Calculated properties

compound & space group & system & method & bulk elastic modulus [GPa] & experimental value \\
\hline
SZO (SrZrO$_{3}$) & Pm$\bar{3}$m & pressure: 12 GPa & DFT-PBE & 203 & SrZrO3 (Pnma) at ambient pressure: bulk modulus 157 GPa (powder, quoted from McKnight et al. and Knight and Bull) \\